## CaAuBi in P6_3/mmc, #194, at 4 GPa
WC results
cell volume per atom: 24 Å^3/atom
experiment: CaAuBi (F-43m) at ambient pressure: volume 26.80 Å³/atom (diffraction)

## Sn5Pb2Si3 in Imm2, #44, -0.5% biaxial strain in the (001) plane
MACE-MPA-0 (machine-learned potential) results
remark: doubtful: it relaxed to a cell whose proportions differ from the given one's by over 8%
cell volume per atom: 32 Å^3/atom

## Rb2LiRhF6 in Fm-3m, #225
LDA results
cell volume per atom: 13 Å^3/atom

## TaRhAl5 in P4/mmm, #123
AM05 results
cell volume per atom: 16 Å^3/atom

## NaBe2Zn2P3 in R3m, #160, R3m order with 50% unlike pairs
PET-OMat-S+D3(BJ) (machine-learned potential) results
cell volume per atom: 16 Å^3/atom

## MnIr2 in Cmcm, #63
r2SCAN results
remark: not the ground state; doubtful
cell volume per atom: 13 Å^3/atom

## Ga7P2Bi2Sb3 in R3m, #160
PBEsol results
cell volume per atom: 27 Å^3/atom

## CdGa4As4Se in R3m, #160, +3% uniaxial strain along [11-20]
CHGNet 0.3.0+D3(BJ) (machine-learned potential) results
cell volume per atom: 24 Å^3/atom

## PuRh2Si2 in I4/mmm, +2% biaxial strain in the (100) plane
PBEsol results
remark: not the ground state
cell volume per atom: 16 Å^3/atom

## SrMoO3 in Imma, -1.6% biaxial strain in the (001) plane
PBEsol results
cell volume per atom: 12 Å^3/atom

## Mg4Sb2S in I4/mmm, #139
HSE06 results
cell volume per atom: 24 Å^3/atom

## Ag2NiAu in P4/mmm, #123, at 4.5 GPa
LDA results
cell volume per atom: 14 Å^3/atom

## Sn2PtS3Se3 in P3m1
r2SCAN+D3(BJ) results
cell volume per atom: 23 Å^3/atom

## ScPb2NbO6 in P4/mmm, #123
r2SCAN results
cell volume per atom: 13 Å^3/atom

## HfVMo2N4 in P3m1, #156
PET-MAD-S 1.6 (machine-learned potential) results
cell volume per atom: 10 Å^3/atom

## 2H-CuAlO2 in P63/mmc, +1% biaxial strain in the (10-10) plane
r2SCAN results
cell volume per atom: 10 Å^3/atom
experiment: unstrained CuAlO2 (P63/mmc): volume 9.99 Å³/atom (diffraction)

## Pb2SeS in P4/mmm, #123, -0.75% biaxial strain in the (001) plane
r2SCAN results
cell volume per atom: 28 Å^3/atom

## InScZnO4 in R3m, #160
LDA results
cell volume per atom: 12 Å^3/atom

## NbMoSi2C4 in P3m1, #156, P3m1 order with 40% unlike pairs
PBEsol results
cell volume per atom: 12 Å^3/atom

## Pb2NbO4 in I4/mmm, #139
rev-vdW-DF2 results
cell volume per atom: 15 Å^3/atom

## Au2SnS2Se in Cmc21
LDA results
cell volume per atom: 23 Å^3/atom

## Al2BiO5 in C2/c, #15
MACE-MPA-0 (machine-learned potential) results
cell volume per atom: 11 Å^3/atom

## PuIn in P4/mmm
PBEsol results
cell volume per atom: 24 Å^3/atom

## Ca2OPo in P4/nmm, #129
r2SCAN results
cell volume per atom: 24 Å^3/atom